compound & space group & system & method & result & experiment \\
\hline
SnPbBi$_{2}$O$_{6}$ & R-3 & - & PBE & mean electron effective mass 0.63 m_e & - \\
InY$_{2}$N$_{3}$ & P-3m1 & on the lattice of Sc2InN3 & HSEsol & calculated band gap 2.03 eV & - \\
InGa3Al2Sb6 & Cm & -2.4% uniaxial strain along [010] & PBEsol & longest distance from Sb to its first shell of neighbours 2.786 Å; mean transverse strain 0.595 % & - \\
TiSi$_{2}$O$_{6}$ & C222 & at 4 GPa & rev-vdW-DF2 & volume 15.2 Å³/atom & - \\
NiAs-type MoN & P63/mmc & -1% biaxial strain in the (0001) plane & PET-OMAD-S (machine-learned potential) & volume 9.6 Å³/atom & unstrained MoN (P63mc): volume 10.01 Å³/atom (diffraction) \\
Bi$_{4}$Fe$_{2}$Nd$_{9}$Tm$_{3}$ & Pm & - & PBE & formation energy -0.36 eV/atom & - \\
fcc elemental tin & - & +1.2% uniaxial strain along [111] & LDA & density of states within about 0.2 eV of the Fermi level 0.509 states/eV per atom; mean Fermi velocity 15.70 10⁵ m/s & - \\
Al$_{2}$Ga$_{2}$B$_{3}$As$_{7}$ & I-4m2 & at 10 GPa & PBEsol & lattice constant a 3.580 Å; lattice constant c 37.12 Å; density 5.238 g/cm³; mean distance to the nearest neighbour 2.181 Å; shortest distance from Al to its first shell of neighbours 2.329 Å; longest distance from Al to its first shell of neighbours 2.350 Å & - \\
HfSnSSe$_{3}$ & P3m1 & - & PET-MAD-S 1.6+D3(BJ) (machine-learned potential) & elastic constant C44 8.81 GPa; Poisson's ratio (Hill average) 0.257 & - \\
ReMoS$_{3}$Se & - & isolated sheet & PBE & density of states within about 0.2 eV of the Fermi level 0.547 states/eV per atom & - \\
tungsten silicide & Fm-3m & - & PET-OMAD-S (machine-learned potential) & volume 16.5 Å³/atom & WSi2 (I4/mmm): volume 13.48 Å³/atom (diffraction) \\
ordered Cd$_{0.5}$Zn$_{0.5}$S & Cm & +5.4% shear strain between [100] and [010] & PBEsol & hole mass (harmonic mean over directions) 0.376 m_e; energy relative to the unstrained cell 4.138 meV/atom; shear stress 1.115 GPa & - \\